Relaxed structures from a DFT study of interstitial Zn in MgAl2O4 (Fd-3m)

They can include metastable forms and reference structures, such as a clean host or a free molecule. Learned potentials proposed many of the starting structures, and made any amorphous part.

A periodic cell (Al24Mg12O48Zn, charge -2), relaxed in r2SCAN with forces of up to 0.12 eV/Å left:
85
Lattice="-8.0847 -4.0424 4.0424 -4.0424 4.0424 8.0847 -4.0424 8.0847 -4.0424" pbc="T T T"
Al -5.925 8.067 -2.056
Al -3.926 6.045 -1.924
O -5.753 5.846 -1.798
Zn -4.381 2.504 -0.237
Al -1.808 1.834 -0.127
O -10.003 3.978 -0.11
O -6.002 7.969 -0.127
O -4.171 6.179 0.021
Al -8.162 4.129 0.101
Al -6.09 6.087 0.078
O -6.34 4.252 0.226
O -8.048 6.049 0.184
O -1.295 0.158 0.306
Mg -3.148 4.819 0.922
Mg -6.931 1.137 0.998
Mg -11.23 4.991 1.014
Mg -7.084 9.117 1.03
O -3.502 -0.748 1.733
O -2.285 1.854 1.871
Al -9.992 0.007 2.006
O -10.138 1.942 1.983
O -8.102 4.266 2.011
O -6.249 6.047 1.987
O -8.071 -0.045 2.07
Al -4.281 2.105 2.108
Al -8.169 6.137 2.078
Al -6.182 4.159 2.157
O -10.084 6.252 2.169
O -8.244 8.057 2.192
O -6.198 2.349 2.312
O -12.168 3.871 2.297
O -4.269 4.012 2.281
Mg -5.012 -0.904 2.995
Mg -5.031 7.082 3.066
Mg -9.073 3.122 3.255
O -8 -1.827 3.858
O -9.909 -0.21 3.903
Al -8.011 -0.013 4
O -4.224 2.158 4.012
Al -10.191 6.113 4.042
O -8.248 6.247 3.977
O -8 1.787 4.112
Al -6.149 2.097 4.132
O -6.006 4.03 4.1
Al -12.19 4.054 4.101
Al -4.109 4.083 4.113
O -10.387 4.255 4.092
O -10.049 8.072 4.076
Al -8.036 8.124 4.065
O -6.108 8.253 4.136
O -6.116 0.164 4.204
O -12.13 6.018 4.169
O -7.897 10.001 4.186
Mg -11.275 9.494 5.036
Mg -7.186 5.106 5.312
O -8.484 3.736 5.527
Al -8.234 2.015 5.944
Al -10.185 4.016 5.948
O -10.282 6.011 5.934
O -7.858 8.186 5.923
O -8.004 0.093 5.951
O -6.242 1.953 6.012
O -12.098 4.208 5.957
O -3.866 4.193 5.956
O -5.751 6.244 6.048
Al -6.123 0.06 6.11
O -10.177 2.01 6.065
Al -12.162 6.104 6.076
O -14.039 6.232 6.18
O -12.16 8.063 6.19
Mg -9.805 7.878 6.414
Mg -9.186 -1.024 7.004
Mg -4.953 2.999 7.033
O -7.369 4.967 7.352
O -8.348 2.183 7.756
O -10.132 3.902 7.811
Al -10.183 1.968 7.925
O -12.237 6.246 7.99
Al -14.112 6.098 8.123
O -10.233 0.09 8.177
O -11.999 1.919 8.179
Al -8.394 4.01 8.426
O -10.131 1.946 9.908
Al -12.007 2.102 10.049
Al -10.075 0.05 10.085

A periodic cell (Al24Mg12O48Zn, charge -2), relaxed in r2SCAN with forces of up to 0.17 eV/Å left:
85
Lattice="-8.0847 -4.0424 4.0424 -4.0424 4.0424 8.0847 -4.0424 8.0847 -4.0424" pbc="T T T"
Zn -4.748 6.822 -2.827
O -6.412 6.454 -1.689
Al -3.267 5.864 -1.432
O -9.966 3.89 -0.134
Al -2.012 2.015 0.008
Al -8.076 4.043 0.016
O -3.956 1.962 0.069
O -6.182 4.199 0.135
Al -6.192 6.156 0.112
O -8.081 5.901 0.204
O -4.357 6.231 0.172
O -6.085 8.099 0.153
Mg -7.091 1.018 1.013
Mg -11.148 4.916 1.091
Mg -7.191 9.234 1.313
O -9.746 1.659 1.644
O -4.061 0.259 1.931
O -2.307 2.081 1.913
Al -4.14 2.123 1.982
O -8.012 4.1 1.951
Al -6.116 4.069 2.049
O -6.279 5.918 1.997
O -8.278 7.814 2.035
Al -10.112 8.035 2.021
O -8.054 -0.245 2.128
O -6 2.175 2.138
O -4.2 3.997 2.133
Al -8.17 5.992 2.057
O -10.061 6.125 2.186
Al -2.249 0.254 2.361
O -12.563 4.584 2.398
Mg -4.948 6.979 2.886
Mg -5.003 -1.028 3.051
Mg -9.157 2.984 3.074
O -7.685 9.77 3.354
O -9.94 -0.166 3.893
Al -7.997 8.074 3.939
O -8.156 -1.971 3.957
Al -8.051 -0.046 4.042
Al -6.071 2.01 4.047
O -4.174 2.154 3.956
O -5.949 3.929 3.966
Al -4.002 4.042 4.03
O -8.189 6.175 3.953
O -9.927 8.018 3.957
O -6.072 8.016 4.027
O -6.171 0.086 4.142
Al -12.137 4.133 4.126
Al -10.06 6.107 4.093
O -7.959 1.881 4.156
O -10.149 4.252 4.228
O -11.895 6.086 4.268
Mg -7.073 5.061 5.048
Mg -11.033 1.013 5.092
Mg -11.039 9.192 5.07
O -6.183 1.881 5.938
O -3.844 4.137 5.914
O -7.766 8.171 5.928
O -7.972 0.084 5.963
O -11.927 4.217 6.003
O -10.097 6.016 6.009
Al -14.033 8.083 6.025
Al -8.066 2.01 6.066
Al -10.05 4.087 6.083
O -13.808 6.245 6.051
Al -11.977 6.154 6.074
O -9.953 2.152 6.2
O -8.154 3.931 6.183
O -5.859 6.084 6.153
O -12.138 8.07 6.196
Mg -5.031 3.036 6.944
Mg -9.031 -1.138 7.07
Mg -9.042 7.203 7.07
Al -14.033 5.994 7.924
O -12.105 6.209 7.905
O -8.163 2.158 7.975
O -9.97 3.944 7.989
O -10.154 0.107 8.142
Al -10.057 2.018 8.084
Al -8.081 4.08 8.097
O -11.957 1.894 8.178
O -6.209 4.205 8.193
Al -13.952 3.877 9.926
O -10.136 1.885 9.985
Al -12.027 1.946 10.131

A periodic cell (Al24Mg12O48Zn, charge -1, atomic moments summing to 0.6 μB), relaxed in r2SCAN with forces of up to 0.22 eV/Å left:
85
Lattice="-8.0847 -4.0424 4.0424 -4.0424 4.0424 8.0847 -4.0424 8.0847 -4.0424" pbc="T T T"
Al -4.018 6.085 -1.963
O -5.942 6.208 -1.857
Al -6.049 8.107 -1.946
O -9.988 3.904 -0.093
O -4.138 6.202 -0.095
Al -8.085 4.026 0.008
Al -6.058 6.019 0.018
O -6.177 4.125 0.094
O -7.996 5.927 0.081
O -5.931 7.985 0.052
O -3.887 1.944 0.222
Al -2.028 2.104 0.155
Mg -7.102 0.868 0.945
Mg -7.162 9.243 0.932
Mg -11.084 5.047 1.044
O -8.032 4.115 1.881
O -6.282 5.895 1.872
O -3.887 0.102 1.977
O -10.196 1.933 1.973
O -2.127 1.917 2.039
Al -4.086 2.01 2.041
Al -6.112 3.978 2.016
Al -8.1 6.012 2.02
Al -10.062 8.093 2.034
Al -10.119 0.018 2.137
O -5.983 2.02 2.06
O -9.95 6.202 2.138
O -8.047 7.986 2.149
O -8.226 -0.141 2.201
O -4.218 3.89 2.167
O -12.227 3.968 2.19
Mg -5.735 7.721 2.362
Mg -5.058 -1.031 3.021
Mg -9.037 3.009 3.107
O -6.158 3.732 3.842
O -4.242 2.128 3.906
O -8.156 6.194 3.943
O -9.929 8.013 3.936
O -8.199 -1.909 4.028
Al -6.111 1.941 3.966
O -9.984 -0.025 4.109
Al -8.093 -0.01 4.113
O -7.934 1.835 4.147
Al -4.188 3.991 4.122
Al -12.052 4.083 4.061
O -10.152 4.204 4.148
O -11.951 6.026 4.129
Al -10.045 6.096 4.059
Al -8.056 8.096 4.117
O -6.139 0.064 4.18
O -6.174 8.228 4.215
O -7.963 10.014 4.225
O -4.909 5.568 4.626
Mg -6.825 5.163 5.003
Mg -11.055 9.087 5.102
Mg -11.146 1.128 5.231
O -11.949 4.316 5.91
O -10.136 6.027 5.942
O -7.9 0.118 6.011
O -6.092 1.885 5.955
Al -7.952 2.074 6.045
O -9.735 2.223 6.047
O -7.985 8.24 6.013
O -3.877 4.002 6.079
Al -9.95 4.096 6.06
Al -12.052 6.122 6.061
Al -14.171 8.069 6.087
O -7.989 4 6.167
O -14.008 6.061 6.203
O -12.25 7.978 6.167
O -6.127 6.286 6.458
Mg -9.077 -0.945 7.108
Mg -9.016 7.049 7.137
Mg -5.075 3.008 7.164
Zn -12.025 2.44 7.316
O -9.772 4.086 7.935
O -8.07 2.156 8.01
O -12.215 6.174 7.978
Al -9.919 2.073 8.127
Al -7.962 4.106 8.08
O -10.263 0.088 8.241
Al -14.124 6.067 8.155
O -6.11 4.186 8.294
O -10.257 1.883 10.046
Al -12.225 1.979 10.211

A periodic cell (Al52Mg26O104Zn, charge +2), relaxed in r2SCAN:
183
Lattice="12.1271 4.0424 0 4.0424 0 12.1271 0 -12.1271 4.0424" pbc="T T T"
Mg 9.092 0.992 0.993
O 1.914 -2.135 1.921
O 9.991 -2.127 1.887
O 4.137 0.103 1.897
O 12.234 0.097 1.921
Al 2.036 -4.062 2.019
Al 8.075 -2.027 2.005
Al 6.053 -0.016 2.007
Al 12.129 2.01 2.021
O 3.94 -4.165 2.142
O 6.163 -1.927 2.112
O 7.968 -0.12 2.116
O 10.223 2.103 2.098
Mg 7.083 -5.037 3.041
Mg 3.029 -1.008 3.032
Mg 11.111 -1.028 3.029
O 6.182 -8.209 3.949
O 12.015 -5.951 3.914
O 2.136 -4.161 3.934
O 10.212 -4.151 3.919
O 7.968 -1.921 3.921
O 6.174 -0.118 3.921
O 12.028 2.11 3.912
Al 8.085 -8.093 4.042
Al 2.015 -6.067 4.044
Al 10.106 -6.057 4.029
O 3.936 -5.954 3.954
Al 4.038 -4.046 4.044
Al 12.127 -4.037 4.03
Al 6.062 -2.024 4.028
Al 8.082 -0.009 4.026
Al 10.123 1.981 4.008
O 4.141 -10.228 4.144
O 9.993 -7.969 4.14
O 4.153 -2.133 4.139
O 1.903 0.124 4.128
O 9.992 0.094 4.144
O 8.201 1.921 4.146
O 1.907 -7.975 4.151
O 8.193 -6.172 4.153
O 5.951 -3.931 4.162
O 12.232 -2.132 4.152
Mg 1.013 -11.109 5.034
Mg 5.06 -7.079 5.05
Mg 9.093 -3.034 5.039
Mg 5.064 1.019 5.026
Mg 13.126 0.99 5.037
O 5.944 -10.232 5.947
O 12.232 -3.931 5.947
O 8.197 0.106 5.941
O 9.996 1.919 5.934
Al 10.126 -8.11 6.018
O 8.199 -7.973 5.963
O 1.903 -6.177 5.954
O 9.992 -6.178 5.958
Al 8.093 -6.071 6.042
O 4.15 -3.915 5.976
O 5.938 -2.129 5.969
Al 4.004 -1.982 6.004
Al 8.105 2.003 6.044
Al 4.037 -10.11 6.055
O 12.036 -8.208 6.138
Al 2.016 -8.083 6.053
Al 6.048 -4.027 6.05
Al 12.122 -2.027 6.056
O 2.089 -1.885 6.127
O 3.908 -0.068 6.126
Al 10.105 -0.006 6.056
O 2.127 -9.991 6.164
O 3.937 -8.191 6.171
O 6.175 -5.937 6.187
O 7.959 -4.152 6.186
O 10.204 -1.921 6.176
O 12.009 -0.116 6.176
Mg 7.067 -9.113 7.055
Mg 3.021 -5.066 7.061
Mg 11.117 -5.043 7.057
Mg 7.084 -1.005 7.06
O 10.269 -8.261 7.898
O 3.837 -1.812 7.873
O 3.931 -9.989 7.968
O 2.132 -8.189 7.971
Al 12.15 -8.103 8.046
Al 6.046 -6.092 8.038
O 7.977 -5.956 8.019
Al 8.108 -4.027 8.04
O 12.009 -1.914 7.978
O 10.205 -0.116 7.974
Al 4.001 0.055 8.036
Al 14.094 2.058 8.039
Al 2.011 -10.099 8.068
Al 4.035 -8.095 8.068
O 6.162 -4.145 8.075
Al 10.109 -2.016 8.075
Al 12.124 -0.003 8.078
O 5.964 -7.973 8.203
O 4.163 -6.173 8.202
O 12.209 -6.177 8.181
O 9.985 -3.939 8.207
O 8.186 -2.143 8.206
O 5.937 0.096 8.176
O 14.058 0.128 8.181
O 12.224 1.907 8.19
Mg 9.209 -7.183 8.931
Mg 4.889 -2.879 8.88
Mg 13.134 -3.033 9.086
Mg 9.095 1.01 9.096
O 4.17 -7.963 9.997
O 12.203 -7.965 9.964
O 14.022 -6.158 9.972
O 5.998 -6.127 9.991
O 8.142 -3.979 9.992
O 9.974 -2.147 10.002
O 4.142 0.099 9.961
O 12.241 0.109 9.985
O 14.058 1.915 9.968
Al 6.053 -8.122 10.106
Al 14.124 -8.065 10.074
Al 4.004 -6.087 10.101
Al 12.128 -6.074 10.082
Al 10.135 -4.028 10.109
Al 8.098 -1.983 10.104
Al 6.035 0.007 10.081
Al 14.142 0.02 10.079
Al 12.127 2.018 10.106
O 6.203 -9.989 10.196
O 7.997 -8.093 10.211
O 10.111 -5.97 10.211
O 12.002 -4.171 10.195
O 4.069 -4.136 10.187
O 6.146 -2.051 10.186
O 14.27 -1.884 10.183
O 7.935 -0.123 10.187
O 10.217 2.117 10.222
Mg 6.182 -4.164 10.405
Zn 7.895 -5.881 10.539
Mg 3.021 -9.096 11.098
Mg 11.12 -9.101 11.106
Mg 11.114 -1.006 11.107
Mg 15.155 3.038 11.112
O 7.988 -9.999 11.992
O 6.197 -8.198 12.004
O 14.215 -8.154 11.979
O 12.01 -5.962 11.989
O 3.929 -5.945 11.992
O 10.213 -4.172 12.005
O 7.954 -1.912 11.994
O 6.149 -0.127 11.976
O 14.274 -0.1 11.974
O 12.022 2.121 12.014
Al 6.066 -10.111 12.118
Al 12.129 -4.042 12.117
Al 14.142 -2.019 12.113
Al 8.074 0.002 12.12
Al 10.105 2.008 12.127
O 4.159 -10.197 12.214
Al 8.111 -8.139 12.2
Al 10.157 -6.087 12.201
Al 4.014 -4.037 12.182
O 14.034 -3.926 12.208
O 4.144 -2.131 12.238
O 12.237 -2.133 12.209
Al 6.047 -1.996 12.182
O 9.98 0.098 12.22
O 10.019 -7.999 12.262
O 8.25 -6.232 12.321
O 5.933 -3.917 12.259
Mg 5.074 -7.056 13.116
Mg 13.124 -7.067 13.141
Mg 9.069 -3.053 13.115
O 5.951 -10.218 14.018
O 12.238 -3.938 14.017
Al 4.038 -10.094 14.135
O 8.208 -7.999 14.075
O 10.019 -6.19 14.078
Al 14.153 -4.037 14.131
O 3.937 -8.184 14.238
Al 10.119 -8.103 14.176
Al 8.089 -6.069 14.189
O 14.259 -5.948 14.242
O 12.025 -8.204 14.264
O 6.183 -5.964 14.268
Mg 7.057 -9.104 15.169

A periodic cell (Al52Mg26O104Zn, charge -2), relaxed in r2SCAN:
183
Lattice="12.1271 4.0424 0 4.0424 0 12.1271 0 -12.1271 4.0424" pbc="T T T"
Al 6.11 1.956 0.064
Mg 9.094 0.854 0.973
O 1.936 -2.124 1.923
O 4.163 0.127 1.927
O 12.272 0.117 1.911
Al 2.058 -4.028 2.013
O 10.104 -2.111 2.006
Al 8.138 -1.898 2.035
Al 12.134 2.004 2.017
O 3.987 -4.158 2.097
Al 6.061 0.005 2.07
O 10.211 2.106 2.112
O 6.194 -1.881 2.151
O 7.945 0.017 2.277
Mg 7.115 -5.046 3.01
Mg 3.092 -1.041 3.004
Mg 11.176 -0.956 3.086
O 3.929 -5.955 3.934
O 2.155 -4.13 3.925
O 12.032 2.108 3.912
O 6.204 -8.288 4.022
O 12.027 -5.916 3.953
O 10.223 -4.127 3.965
Al 4.066 -4.04 4
Al 6.083 -2.018 4.024
O 7.994 -1.872 3.953
O 6.15 -0.108 3.992
Al 10.102 2.047 4.027
Al 8.123 -8.115 4.063
O 10.034 -7.964 4.143
O 8.23 -6.18 4.15
Al 2.031 -6.042 4.061
Al 10.125 -6.038 4.072
Al 12.123 -4.013 4.07
O 5.984 -3.943 4.113
O 4.183 -2.147 4.139
O 1.988 0.096 4.095
Al 8.072 0.051 4.093
O 4.169 -10.207 4.177
O 1.898 -7.96 4.185
O 12.257 -2.111 4.194
O 10.011 0.154 4.168
O 8.199 1.96 4.191
Mg 5.052 -7.1 5.024
Mg 0.988 -11.089 5.092
Mg 9.094 -3 5.065
Mg 5.037 1.04 5.053
Mg 13.171 1.033 5.055
O 4.169 -3.967 5.888
O 5.978 -2.161 5.92
O 10.012 1.963 5.95
O 5.953 -10.218 5.996
O 8.237 -7.982 5.954
O 1.922 -6.161 5.981
O 10.027 -6.17 5.973
Al 6.07 -4.093 5.987
O 12.227 -3.917 5.994
Al 2.128 -0.059 6.021
Al 10.14 0.071 6.045
O 8.209 0.165 5.962
Al 4.049 -10.1 6.064
Al 2.018 -8.072 6.084
Al 10.129 -8.102 6.067
Al 8.111 -6.072 6.065
O 6.213 -6.023 6.11
O 7.988 -4.169 6.144
Al 4.103 -2.069 6.066
Al 12.142 -1.999 6.091
O 10.235 -1.853 6.133
O 2.131 -9.977 6.175
O 3.926 -8.189 6.169
O 12.029 -8.213 6.173
O 2.226 -1.964 6.165
O 4 -0.143 6.172
O 12.056 -0.09 6.176
Mg 6.997 -0.923 6.996
Mg 7.102 -9.093 7.067
Mg 3.074 -5.032 7.068
Mg 11.101 -5.03 7.145
O 6.066 -4.231 7.796
O 10.233 -0.026 7.915
O 14.335 3.871 7.949
O 3.939 -9.985 7.961
O 2.126 -8.203 7.981
O 10.232 -8.194 7.966
Al 6.059 -6.089 8.034
O 7.981 -5.949 7.971
O 8.139 -2.029 8.031
O 4.018 -1.949 7.986
Al 10.014 -1.909 7.987
O 11.998 -1.898 7.997
Al 2.043 -10.126 8.07
Al 4.041 -8.091 8.081
Al 12.179 -8.131 8.068
Al 7.994 -3.989 8.06
Al 4.069 -0.023 8.094
Al 12.138 0.03 8.095
Al 14.202 1.995 8.071
O 5.952 -7.996 8.182
O 4.138 -6.209 8.166
O 12.253 -6.236 8.189
O 9.947 -3.835 8.211
O 14.065 0.11 8.188
O 5.932 0.156 8.21
O 12.256 1.939 8.179
Mg 5.271 -3.061 9.112
Mg 13.175 -3.023 9.106
Mg 9.107 1.016 9.097
Mg 9.133 -7.047 9.153
O 7.444 -3.629 9.739
O 9.844 -1.883 9.816
O 12.435 -8.135 9.939
O 5.928 -6.21 9.948
O 4.128 -7.987 9.991
O 14.117 -6.222 9.961
Al 7.938 -1.915 10.019
O 12.258 0.103 9.993
O 4.086 0.182 10.01
O 14.072 1.931 9.972
Al 8.096 -10.064 10.124
Al 6.054 -8.088 10.107
Al 12.224 -6.216 10.109
Al 4.051 -6.061 10.083
O 12.065 -4.329 10.136
Al 10.327 -3.623 10.079
Al 14.206 0.026 10.093
Al 12.148 1.988 10.111
O 6.168 -9.995 10.213
O 4.027 -4.155 10.162
O 14.283 -1.873 10.218
O 7.914 -0.02 10.217
Al 6.015 0.099 10.158
O 7.963 -8.184 10.251
O 6.029 -1.704 10.269
O 10.23 2.049 10.295
O 10.515 -6.718 10.475
Mg 6.94 -4.982 11.014
Mg 2.975 -9.063 11.138
Mg 11.112 -8.987 11.074
Mg 15.2 2.999 11.136
Mg 11.121 -1.081 11.199
Zn 9.287 -5.196 11.287
O 10.815 -2.982 11.752
O 7.95 -9.997 12.038
O 6.114 -8.234 12.018
O 3.98 -5.933 12.005
O 7.967 -1.88 11.985
O 14.449 0.027 11.957
O 12.067 2.094 12.037
Al 6.025 -10.091 12.118
O 12.387 -6.088 12.088
Al 4.125 -3.999 12.099
Al 6.083 -1.956 12.149
O 6.188 -0.026 12.081
Al 8.097 0.013 12.138
O 4.11 -10.199 12.234
Al 8.039 -8.106 12.181
Al 12.097 -4.173 12.162
O 13.974 -3.815 12.216
Al 14.215 -1.903 12.173
O 7.897 -6.274 12.299
O 5.971 -3.888 12.251
O 4.203 -2.089 12.266
O 9.995 0.103 12.28
O 9.994 -8.152 12.455
Al 10.641 -6.439 12.485
O 12.528 -1.444 12.451
Mg 9.264 -3.075 12.986
Mg 5.087 -7.044 13.144
Mg 13.375 -7.236 13.281
O 5.909 -10.168 14.049
O 12.258 -3.842 14.03
O 8.14 -8.027 14.113
Al 8.082 -6.085 14.148
Al 4.024 -10.051 14.152
Al 14.16 -3.969 14.173
O 3.94 -8.157 14.267
Al 10.028 -8.232 14.305
O 12.038 -8.231 14.292
O 10.027 -6.373 14.258
O 6.157 -5.936 14.308
O 14.268 -5.885 14.293
Mg 7.03 -9.125 15.224

A periodic cell (Al52Mg26O104Zn, charge -1, atomic moments summing to 0.5 μB), relaxed in r2SCAN:
183
Lattice="12.1271 4.0424 0 4.0424 0 12.1271 0 -12.1271 4.0424" pbc="T T T"
Mg 9.149 1.073 0.941
O 1.905 -2.147 1.892
O 6.204 -1.802 1.91
O 4.17 0.112 1.898
Al 6.144 0.111 1.896
O 12.198 0.1 1.896
Al 1.978 -4.059 2.01
Al 8.239 -1.983 1.958
O 8.012 -0.03 2.034
Al 12.128 2.014 2.01
O 10.241 2.158 2.119
O 3.92 -4.162 2.16
Mg 2.978 -1 3
Mg 10.976 -1.037 3.037
Mg 7.034 -4.953 3.11
Al 5.78 -1.825 3.648
O 8.782 -1.697 3.664
O 6.204 -0.046 3.809
O 6.157 -8.148 3.921
O 3.756 -6.075 3.889
O 12.031 -5.989 3.907
O 2.062 -4.184 3.91
O 10.261 -4.21 3.868
O 12.067 2.183 3.919
Al 8.08 -8.058 4.029
Al 1.926 -6.099 3.995
Al 10.112 -6.086 4.011
Al 12.126 -4.085 4.02
Al 8.227 0.015 4.009
O 4.126 -10.2 4.139
O 1.859 -8.009 4.139
O 10.002 -7.985 4.125
O 8.204 -6.169 4.141
Al 3.95 -4.174 4.098
O 12.173 -2.153 4.143
O 1.926 0.127 4.145
O 8.236 1.934 4.136
Al 10.155 2.086 4.061
O 4.085 -2.178 4.167
O 10.156 0.272 4.21
O 5.685 -4.579 4.447
Mg 1.025 -11.117 5.031
Mg 5.058 -6.965 5.012
Mg 9.42 -2.99 5.027
Mg 5.072 0.996 5.036
Mg 13.121 1.011 5.047
Zn 7.163 -2.666 5.127
O 5.949 -10.158 5.906
O 8.223 -7.983 5.938
O 1.865 -6.208 5.943
O 10.029 -6.192 5.925
O 12.206 -3.948 5.95
O 8.25 0.169 5.948
Al 4.043 -10.084 6.043
Al 2.011 -8.096 6.046
Al 10.132 -8.078 6.038
O 3.891 -4.012 6.026
O 10.02 1.99 5.989
Al 8.106 -6.087 6.069
Al 12.14 -2.012 6.092
Al 10.152 0.062 6.091
O 2.135 -9.999 6.165
O 3.933 -8.175 6.153
O 12.043 -8.186 6.153
O 8.075 -4.222 6.179
Al 3.952 -2.084 6.162
O 2.078 -1.89 6.189
O 10.295 -1.855 6.239
O 3.945 -0.148 6.165
O 12.058 -0.085 6.224
O 6.197 -6.115 6.335
Al 5.733 -4.292 6.264
O 5.689 -2.41 6.552
Mg 7.109 -1.053 7.048
Mg 7.098 -9.095 7.054
Mg 11.105 -5.072 7.078
Mg 2.888 -5.152 7.183
O 3.942 -10.003 7.958
O 2.135 -8.197 7.959
O 10.248 -8.166 7.959
O 8.056 -5.996 8.002
O 12.047 -1.901 8.017
O 10.227 -0.089 8.008
Al 2.03 -10.099 8.076
Al 4.058 -8.099 8.07
Al 12.15 -8.063 8.066
O 6.197 -4.322 8.086
Al 8.109 -4.071 8.083
Al 10.123 -2.01 8.113
O 3.789 -1.879 8.078
Al 4.035 -0.011 8.084
Al 12.12 0.014 8.123
Al 14.087 2.063 8.121
O 5.974 -8.051 8.237
O 4.171 -6.208 8.197
Al 6.151 -6.18 8.171
O 12.251 -6.164 8.188
O 10.024 -3.929 8.209
O 8.218 -2.151 8.233
O 5.97 0.084 8.181
O 14.003 0.138 8.231
O 12.211 1.939 8.222
Mg 5.083 -3 8.988
Mg 9.134 -7.107 9.13
Mg 13.143 -3.059 9.106
Mg 9.093 1.024 9.107
O 4.152 -7.999 9.985
O 12.24 -7.956 9.984
O 5.976 -6.24 10.028
O 14.049 -6.176 9.975
O 8.215 -3.948 10.011
O 10.01 -2.135 10.019
O 4.169 0.107 9.987
O 12.224 0.133 10.022
O 13.995 1.939 10.028
Al 8.112 -10.095 10.103
Al 6.054 -8.136 10.131
Al 14.145 -8.077 10.103
Al 4.07 -6.058 10.071
Al 12.131 -6.062 10.106
Al 10.115 -4.048 10.107
Al 8.092 -2.035 10.107
Al 6.077 -0.018 10.085
Al 14.159 0.028 10.101
Al 12.102 2.042 10.121
O 6.187 -10.03 10.218
O 7.974 -8.202 10.227
O 10.225 -5.956 10.224
O 12.02 -4.164 10.211
O 3.957 -4.13 10.168
O 6.177 -1.924 10.198
O 14.281 -1.901 10.159
O 7.98 -0.117 10.211
O 10.195 2.179 10.205
Mg 3.058 -9.138 11.093
Mg 11.136 -9.045 11.143
Mg 7.064 -5.058 11.103
Mg 11.123 -1.006 11.13
Mg 15.177 3.033 11.093
O 3.968 -5.951 11.935
O 7.983 -9.994 12.022
O 6.169 -8.226 12.021
O 14.227 -8.145 12
O 12.012 -5.954 12.012
O 10.227 -4.15 12.014
Al 14.196 -2.053 12.033
O 7.971 -1.913 12.011
O 6.179 -0.122 12.006
O 14.28 -0.108 11.976
O 11.994 2.17 12.01
Al 6.085 -10.141 12.125
Al 8.082 -8.085 12.126
Al 10.103 -6.047 12.14
Al 4.048 -4.042 12.096
Al 12.141 -4.049 12.118
Al 6.059 -2.03 12.105
Al 8.082 0.008 12.11
O 4.174 -10.243 12.219
O 9.993 -7.944 12.242
O 8.185 -6.163 12.233
O 14.043 -3.988 12.162
O 5.954 -3.932 12.224
O 4.155 -2.13 12.221
O 12.289 -2.135 12.185
O 9.989 0.182 12.165
Mg 5.021 -7.081 13.092
Mg 13.119 -7.053 13.142
Mg 9.071 -3.067 13.097
O 14.205 -2.196 13.841
O 5.975 -10.238 14.029
O 8.184 -7.968 14.019
O 9.984 -6.135 14.046
O 12.271 -3.914 14.018
Al 4.064 -10.128 14.132
Al 10.102 -8.036 14.146
Al 8.046 -6.072 14.14
Al 14.188 -4.069 14.081
O 3.968 -8.24 14.221
O 6.117 -5.951 14.2
O 14.281 -5.975 14.225
O 12.004 -8.17 14.252
Mg 7.061 -9.076 15.142
Al 10.077 -10.04 16.132
